PET-OMAD-S (machine-learned potential) run on AlC₆Si₅Ti₁₂ (space group P-62m) finished: volume = 12.7 Å³/atom
SCAN run on Mg-Ir-Ga compound MgIr₂Ga₂ (space group P4/mbm) (remark: doubtful: it includes the strain energy of another functional's geometry) finished: formation energy = -0.53 eV/atom
DFT (r2SCAN) run on Sr2HfPtO6 (space group C2/m) (remark: doubtful) finished: mean electron effective mass = 0.48 m_e
DFT-PBEsol run on strontium copper palladium phosphide (Sr₂CuPd₃P₄) (space group P-4m2), (001) biaxial strain, ε = +3% finished: mean in-plane stress, positive in tension = 4.044 GPa
hybrid DFT (HSE06) run on Ba3Ta2O3S4 (space group P63) finished: density of states within about 0.4 eV of the Fermi level = 0.239 states/eV per atom
SevenNet-0 (machine-learned potential) run on RbZnInCl6 (space group P312) finished: lowest optical phonon at the zone centre (negative if imaginary) = 49.92 cm⁻¹
HSE06@PBE run on chalcopyrite AGSe finished: calculated band gap = 1.31 eV; vs observed: band gap = 1.83 eV (chalcopyrite, 300 K)
rev-vdW-DF2 run on ordered Hf₀.₅Ti₀.₅SSe (space group P-3m1), (0001) biaxial strain, ε = -1% finished: density of states within about 0.2 eV of the Fermi level = 0.249 states/eV per atom, energy relative to the unstrained cell = 2.001 meV/atom, mean in-plane stress, positive in tension = -1.354 GPa
DFT (r2SCAN) run on titanium cadmium iodide (Ti₂CdI₄) (space group C2/m), (001) biaxial strain, ε = +0.8% finished: lattice constant a = 20.13 Å, lattice constant b = 3.765 Å, lattice constant c = 6.665 Å, density = 4.709 g/cm³, mean distance to the nearest neighbour = 2.935 Å, shortest distance from Cd to its first shell of neighbours = 3.765 Å
DFT (r2SCAN) run on zirconium boride (Zr₂B₃) (space group Cmcm), +1% uniaxial strain parallel to [001] finished: lattice constant a = 3.534 Å, lattice constant b = 20.41 Å, lattice constant c = 3.230 Å, density = 6.128 g/cm³, mean distance to the nearest neighbour = 2.126 Å, shortest distance from B to its first shell of neighbours = 1.839 Å
rev-vdW-DF2 run on ordered GaTe₀.₂₅S₀.₇₅ (space group C2/m), ordered, space group P1, 44% unlike pairs finished: calculated band gap = 0.90 eV
DFT (r2SCAN) run on Ge₃SeTe₂ (space group Pmmn) finished: lattice constant a = 4.157 Å, lattice constant b = 12.44 Å, lattice constant c = 5.993 Å, density = 5.917 g/cm³, mean distance to the nearest neighbour = 2.760 Å, shortest distance from Te to its first shell of neighbours = 2.875 Å
DFT (r2SCAN) run on cesium lanthanum tin oxide (CsLaSn₂O₆) (space group P4/mmm) (remark: doubtful) finished: hole mass (harmonic mean over directions) = 2.158 m_e
DFT-PBEsol run on zinc scandium aluminum oxide (Zn₂Sc₃AlO₈) (space group R-3m) finished: formation energy = -2.90 eV/atom
MS0 run on scandium germanide (Sc₅Ge₃) (space group P6₃/mcm), (0001) biaxial strain, ε = -1.5% (remark: doubtful: the average over energy may be far from the value at the Fermi level itself, and can even change the other way) finished: density of states within about 0.4 eV of the Fermi level = 0.531 states/eV per atom
DFT (r2SCAN) run on zirconium titanium ruthenium nitride (Zr₄TiRuN₆) (space group Amm2) finished: density = 7.120 g/cm³, mean distance to the nearest neighbour = 2.187 Å, lattice constant a = 5.394 Å, lattice constant b = 3.112 Å, lattice constant c = 16.61 Å, mean distance from the Ru site to its 6 nearest neighbours = 2.328 Å
HSE06+D3(BJ) run on GeHfSeTe₃ (space group Cmc2₁) finished: calculated band gap = 0.97 eV
DFT-PBEsol run on Sr-Mn-Sn compound SrMnSn (space group P4/nmm), external pressure of 2 GPa finished: volume = 25.2 Å³/atom; vs observed: SrMnSn (P4/nmm) at ambient pressure: volume = 28.01 Å³/atom (diffraction)
DFT-PBEsol run on PtCoO2 (space group R-3m), -1% uniaxial strain along [1-100] finished: volume = 10.0 Å³/atom
DFT-PBEsol run on Mn-Sn compound MnSn₆ (space group Cmcm), external pressure of 4 GPa finished: net magnetic moment = 0.41 μB/atom
HSE06+D3 run on α-oxygen (space group C2/m) finished: shortest distance from O to its first shell of neighbours = 1.209 Å, longest distance from O to its first shell of neighbours = 1.209 Å
DFT-PBEsol run on indium aluminum arsenide (In₂AlAs₃) (space group Cmcm) finished: density of states within about 0.4 eV of the Fermi level = 0.456 states/eV per atom
MEAM (force field) run on 36H-silicon carbide, (0001) biaxial strain, ε = -2.25% finished: energy relative to the unstrained cell = 18.87 meV/atom, mean in-plane stress, positive in tension = -13.08 GPa
TPSSh run on Cl₅Rb₂SbSe (space group I4mm) finished: calculated smallest direct gap = 1.090 eV